Compound	Symmetry	System	Method	Remark	Result	experimental value
monoclinic La1 O8 Ta2 Y1	C2	neutral missing Ta atom (v<sub>Ta</sub>) (site 1 of 2), 24-atom cell	HSE06@PBE	-	computed maximum gap around the Fermi energy 3.422 eV; computed E<sub>gap</sub> (HOMO-LUMO) 2.173 eV; total spin moment m<sub>s</sub> of the cell 1 Bohr magnetons; largest local spin magnetic moment μ<sub>spin</sub> 0.271 Bohr magnetons	-
tetragonal Al2 Ga1 In1 N4	P-42m	neutral interstitial N (N<sub>i</sub>), 32-atom cell	HSE06@PBE	doubtful	computed maximum gap around the Fermi energy 2.069 eV	-
rhombohedral Ga1 In1 N4 Y2	R-3m	neutral In on the Ga site (In<sub>Ga</sub>), 32-atom cell	r2SCAN	-	computed maximum gap around the Fermi energy 2.239 eV; computed E<sub>gap</sub> (HOMO-LUMO) 2.239 eV	-
Mg4ZnO5	R-3m	F substituting for O (site 3 of 3), 20% F	PBEsol	-	computed maximum gap around the Fermi energy 0.521 eV; computed E<sub>gap</sub> (HOMO-LUMO) 0.000 eV	-
triclinic Mg2 O3 Zn1	P-1	neutral missing O atom (v<sub>O</sub>) (site 2 of 4), 24-atom cell	HSE06@PBE	-	computed maximum gap around the Fermi energy 2.757 eV; computed E<sub>gap</sub> (HOMO-LUMO) 2.757 eV	-
Li2CN2	I4/mmm	S substituting for N, 1 in 18	HSE06	-	computed maximum gap around the Fermi energy 4.615 eV; computed E<sub>gap</sub> (HOMO-LUMO) 0.000 eV; total spin moment m<sub>s</sub> of the cell 0.995 Bohr magnetons; largest local spin magnetic moment μ<sub>spin</sub> 0.285 Bohr magnetons	-
ilmenite-type MgGeO<sub>3</sub>	R-3	-	PW91	-	computed maximum gap around the Fermi energy 3.996 eV; computed E<sub>gap</sub> (HOMO-LUMO) 3.996 eV	MgGeO3 (Pbca): optical gap 5.68 eV (polycrystal, 295 K, diffuse reflectance)
trigonal Ag1 Cl2 Na1	P3m1	substitutional Cd impurity at the Na site (Cd<sub>Na</sub>) (site 2 of 3), 11.1% Cd	HSE06	-	computed maximum gap around the Fermi energy 2.045 eV; computed E<sub>gap</sub> (HOMO-LUMO) 0.596 eV; largest local spin magnetic moment μ<sub>spin</sub> 0.364 Bohr magnetons	-
rhombohedral Bi2 S3	R-3m	-	r2SCAN+rVV10	-	computed maximum gap around the Fermi energy 0.979 eV; computed E<sub>gap</sub> (HOMO-LUMO) 0.979 eV	Bi2 S3 (phase not stated): band gap 1.3 eV (direct, approximate)
monoclinic H2 Na1 O2 Rb1	Pm	neutral missing O atom (v<sub>O</sub>) (5-fold site), under +1% of biaxial strain in the (001) plane (on the ordered crystal's own axes), 36-atom cell	HSE06@PBE	-	computed maximum gap around the Fermi energy 3.961 eV; computed E<sub>gap</sub> (HOMO-LUMO) 3.961 eV	-
YScO3	R3c	neutral Y vacancy, 30-atom cell	PBEsol	-	computed maximum gap around the Fermi energy 3.884 eV; computed E<sub>gap</sub> (HOMO-LUMO) 0.000 eV	YScO3 (amorphous): band gap 6.0 eV (film)
cubic I1 Na1	Fm-3m	-	PBE+D4	-	computed maximum gap around the Fermi energy 3.554 eV; computed E<sub>gap</sub> (HOMO-LUMO) 3.554 eV	band gap 5.9 eV (rock salt, mostly low-temperature values)
orthorhombic ordered W<sub>0.25</sub>Mo<sub>0.75</sub>S<sub>2</sub>	Pmm2	substitutional Sb impurity at the Mo site (Sb<sub>Mo</sub>) (site 3 of 3), 1 in 6	RPBE	-	computed maximum gap around the Fermi energy 0.435 eV; computed E<sub>gap</sub> (HOMO-LUMO) 0.000 eV	-
tetragonal ordered Cd<sub>0.5</sub>Zn<sub>0.5</sub>S	P-4m2	neutral missing S atom (v<sub>S</sub>), 32-atom cell	r2SCAN	-	computed maximum gap around the Fermi energy 2.041 eV; computed E<sub>gap</sub> (HOMO-LUMO) 2.041 eV	-
MgCd3ZnTe5	Cm	neutral Cd vacancy (site 2 of 3), 30-atom cell	PBEsol	-	computed maximum gap around the Fermi energy 1.055 eV; computed E<sub>gap</sub> (HOMO-LUMO) 0.000 eV	-
NaCl-type SnSe	-	-	vdW-DF-cx	doubtful: the k-points may have missed a band edge, or a crossing of bands	computed maximum gap around the Fermi energy 0.244 eV; computed E<sub>gap</sub> (HOMO-LUMO) 0.244 eV	SnSe (orthorhombic layered, Pnma): band gap 0.98 eV (80 K, optical absorption)
W2MoS6	Cm	neutral H interstitial, 36-atom cell	r2SCAN+rVV10	-	computed maximum gap around the Fermi energy 0.965 eV; computed E<sub>gap</sub> (HOMO-LUMO) 0.000 eV	-
orthorhombic Al1 Ga2 N1 P2	Imm2	neutral missing N atom (v<sub>N</sub>), 30-atom cell	PBEsol	-	computed maximum gap around the Fermi energy 0.286 eV; computed E<sub>gap</sub> (HOMO-LUMO) 0.000 eV	-
trigonal Al1 B1 P2	P3m1	substitutional Si impurity at the B site (Si<sub>B</sub>) (site 3 of 3), 1 in 9	HSE06	-	computed maximum gap around the Fermi energy 0.871 eV; computed E<sub>gap</sub> (HOMO-LUMO) 0.000 eV	-
trigonal ordered WS<sub>1.5</sub>Se<sub>0.5</sub>	P3m1	substitutional As impurity at the Se site (As<sub>Se</sub>), 1 in 4	PBE+D3(BJ)	doubtful: the moment doesn't fit the electron count, so bands are partly filled on this k-mesh	computed maximum gap around the Fermi energy 0.661 eV; computed E<sub>gap</sub> (HOMO-LUMO) 0.000 eV	-
YScInN3	I4mm	-	PBE	-	computed maximum gap around the Fermi energy 0.702 eV; computed E<sub>gap</sub> (HOMO-LUMO) 0.702 eV	-
orthorhombic ordered Ge<sub>0.5</sub>Si<sub>0.5</sub>O<sub>2</sub>	Cmmm	-	optB86b-vdW	-	computed maximum gap around the Fermi energy 2.990 eV; computed E<sub>gap</sub> (HOMO-LUMO) 2.990 eV	-
orthorhombic Al3 As2 P1	Imm2	neutral Li interstitial (Li<sub>i</sub>), 30-atom cell	PBE	-	computed maximum gap around the Fermi energy 1.414 eV; computed E<sub>gap</sub> (HOMO-LUMO) 0.000 eV	-
rhombohedral Al1 La1 O6 Y2	R3	substitutional N impurity at the O site (N<sub>O</sub>) (next to 1 Al, 1 La and 2 Y), 8.33% N	PBE0@PBE	doubtful	computed maximum gap around the Fermi energy 2.992 eV	-
monoclinic Hf1 O8 Ti2 V1	Pm	neutral missing Ti atom (Va<sub>Ti</sub>) (site 1 of 2), 24-atom cell	r2SCAN+D3(BJ)	-	computed maximum gap around the Fermi energy 0.560 eV; computed E<sub>gap</sub> (HOMO-LUMO) 0.560 eV	-
trigonal Mg1 Se1 Te1 Zn1	P3m1	neutral Mg on the Zn site (Mg<sub>Zn</sub>), 36-atom cell	HSE06@PBE	-	computed maximum gap around the Fermi energy 1.399 eV; computed E<sub>gap</sub> (HOMO-LUMO) 1.399 eV	-